We ran MACE-MPA-0 (machine-learned potential) on K2GaYO4 (P2/m) and found that its lowest optical phonon at the zone centre (negative if imaginary) is -97.90 cm⁻¹.
When cubic Mg2AlTaO6 (Fm-3m, no. 225) is calculated with r2SCAN meta-GGA, the lowest optical phonon at the zone centre (negative if imaginary) is -321.1 cm⁻¹, the mean electronic relative permittivity is 3.977, the long-wavelength refractive index (mean over directions) is 1.994 and the birefringence (extraordinary less ordinary index) is 0.000.
When Ruddlesden–Popper Sr4Ti3O10 ((001) plane strained biaxially by -0.5%) is calculated with r²SCAN+D3(BJ), the lowest optical phonon at the zone centre (negative if imaginary) is 75.86 cm⁻¹, the mean electronic relative permittivity is 5.094, the long-wavelength refractive index (mean over directions) is 2.257 and the birefringence (extraordinary less ordinary index) is -0.043. Experiment gives unstrained Sr4Ti3O10 (I4/mmm) an electronic permittivity of 4.7 (powder, infrared reflectivity fit).
When trigonal InMnGaF6 (P312, no. 149) ((0001) plane strained biaxially by -3%) is calculated with PET-OMat-S (machine-learned potential), the lowest optical phonon at the zone centre (negative if imaginary) is 54.10 cm⁻¹.
When BeCdZn2S4 (R3m) (-1.5% biaxial strain in the (0001) plane) is calculated with r2SCAN meta-GGA, the lowest optical phonon at the zone centre (negative if imaginary) is 40.58 cm⁻¹, the mean electronic relative permittivity is 5.408, the long-wavelength refractive index (mean over directions) is 2.326 and the birefringence (extraordinary less ordinary index) is 0.080.
When hexagonal NaCaLuH6 (P-6, no. 174) (under 2.5 GPa) is calculated with DFT (PBEsol), the lowest optical phonon at the zone centre (negative if imaginary) is 61.10 cm⁻¹.
We ran r2SCAN meta-GGA on trigonal Hg3SSe2 (P3m1, no. 156) (uniaxially strained by -2.4% along [11-20], zero transverse strain) and found that its lowest optical phonon at the zone centre (negative if imaginary) is 14.15 cm⁻¹.
When V2CSn MAX phase (P6_3/mmc, no. 194) is calculated with HSE06 hybrid DFT, the lowest optical phonon at the zone centre (negative if imaginary) is 77.23 cm⁻¹.